Simulation summary

HSE predicts that TeO2 (P62) has an electronic dielectric constant of 3.96, a frequency of the softest optical mode at the Brillouin-zone center of 65 cm⁻¹ and a wavenumber of the highest vibrational mode at the Brillouin zone center with TO–LO splitting of 780 cm⁻¹. In experiments on TeO2 (alpha, tetragonal paratellurite, P41212), the electronic permittivity is 5.38 (single crystal, along c, 300 K, FT-IR reflectance).

r2SCAN+rVV10 gives PtPoTe (P-3m1) a majority-minus-minority spin polarisation of the current of 0.0 %.

HSE gives KBiTi<sub>2</sub>O<sub>6</sub> (R3) a net magnetization of 0.0 μB per atom.

r²SCAN gives Mn<sub>2</sub>Fe<sub>2</sub>BeB<sub>4</sub> (Immm) a D<sub>calc</sub> of 5.88 g/cc, a cohesive energy of 5.22 eV per atom and an electronic DOS g(E<sub>F</sub>) of 0.281 per eV per atom.

r²SCAN gives LiAlB<sub>2</sub> (R-3m) a net magnetization of 0.0 μB per atom.

a learned potential, on a structure that the potential relaxed and DFT didn't gives KCd<sub>3</sub>As (I4/mmm) a MLIP-relaxed volume (no DFT relaxation) of 24.52 Å3/atom, an energy of formation ΔE<sub>f</sub> from a machine-learned interatomic potential at the geometry optimized with that potential rather than DFT of -0.212 eV per atom and a MLP-predicted formation energy with respect to competing phases for a structure relaxed by the MLP only, without DFT of 91 meV per atom.

an optimally tuned hybrid (PBE-based, with a spin-orbit correction) predicts that CaZrF<sub>6</sub> (calcium hexafluorozirconate) (P4<sub>2</sub>/m) has a calculated difference between the minimum direct gap and the fundamental gap with the optimally tuned hybrid functional of 0.08 eV.

r2SCAN+rVV10 predicts that alpha-B2O3 (P3121) has a D<sub>calc</sub> of 2.60 g/cc and a cohesive energy of 6.81 eV per atom. As measured, it has a density of 2.56 g/cm³ (B2O3-I (hexagonal)) and a cohesive energy of 6.4718 eV per atom (hexagonal, 0 K).

r²SCAN gives AcOsSi<sub>3</sub> (I4mm) a D<sub>calc</sub> of 8.67 g/cc, an E<sub>compound</sub> − E<sub>competing</sub> phases of 9 meV per atom, a cohesive energy of 5.71 eV per atom and an electronic DOS g(E<sub>F</sub>) of 0.39 per eV per atom.

r2SCAN+rVV10 predicts that KMg<sub>4</sub>As<sub>3</sub> (P4/mmm) has a heat of formation of -0.8 eV per atom.

isotropic Eliashberg theory in PBEsol gives La2N (I41/amd) a T<sub>c</sub> (isotropic Migdal–Eliashberg) of 4.8 K.

r²SCAN predicts that BaZn<sub>2</sub> (P6/mmm) has a net magnetization of 0.0 μB per atom.

HSE gives MgSiO<sub>2</sub>(OH)<sub>2</sub> (P2<sub>1</sub>/c) a calculated band gap of 7.3 eV.

HSE predicts that AgGaTeSe (I2<sub>1</sub>2<sub>1</sub>2<sub>1</sub>) has a calculated minimum direct band gap of 1.32 eV.

r2SCAN+rVV10 predicts that Fr<sub>2</sub>SiCl<sub>6</sub> (Fm-3m) has a calculated band gap of 3.8 eV.

HSE gives KBaInAs2 (Cmc21) a net magnetization of 0.0 μB per atom.

r2SCAN, from the optical spectrum gives Li<sub>5</sub>Cd<sub>3</sub> (P6<sub>3</sub>/mcm) an intraband plasma energy ħω_p of 5.48 eV.

r²SCAN gives NaGe (C2/c) an atomic volume of 25 Å3/atom.

r2SCAN+rVV10 gives TiOF2 (Cc) a static dielectric constant of 66.

r²SCAN predicts that Zr2Ru (I4/mmm) has an atomic volume of 19 Å3/atom.

r2SCAN, for the best-conducting or the mean polarisation predicts that diyttrium carbide electride (R-3m) (remark: above a zero of ε1 at 0.84 eV that is too damped to count) has an E<sub>pl</sub> of the lowest plasmon mode (best-conducting or average polarization) of 8.43 eV.

r²SCAN gives Hf<sub>6</sub>ZnSb<sub>2</sub> (P-62m) a D<sub>calc</sub> of 12.15 g/cc, an E<sub>compound</sub> − E<sub>competing</sub> phases of -40 meV per atom, a cohesive energy of 5.49 eV per atom and an electronic DOS g(E<sub>F</sub>) of 0.38 per eV per atom.

r2SCAN+rVV10 gives YB<sub>3</sub>O<sub>6</sub> (yttrium metaborate) (C2/c) a heat of formation of -3.0 eV per atom.

r²SCAN gives PdAg<sub>2</sub>Au (P4/mmm) an atomic volume of 17 Å3/atom.